Computed values

Ca3Au2Bi2 (Immm) by r²SCAN+rVV10 => calculated density 7.87 g/cm³, decomposition energy (negative if stable) 97 meV/atom, cohesive energy (E_coh) 3.56 eV per atom, density of states at the Fermi level 0.39 per eV per atom
FeNbSb (F-43m) by r2SCAN => ΔH_f -0.26 eV per atom
Mo2EuKO8 (P-1) by r2SCAN (remark: the magnetic order is undecided) => net spin moment 0.50 μ_B/atom
(001)-oriented DySF surface (P4/nmm) by r²SCAN+rVV10 => specific surface energy 0.72 J/m^2
alpha-GeSe by vdW-DF3-opt2 => average volume per atom 23.2 Å³/atom; vs observed: volume 22.91 Å³/atom (diffraction)
Fe3C-type Pt3Si by phonons alone in r²SCAN, at 300 K => r2SCAN electron mean free path at 300 K 8.6 nm
MoMg3O6 (R-3) by r2SCAN => B_0 146 GPa
Mo2Nb2Ta (I4/mmm) by r2SCAN => ΔH_f -0.15 eV per atom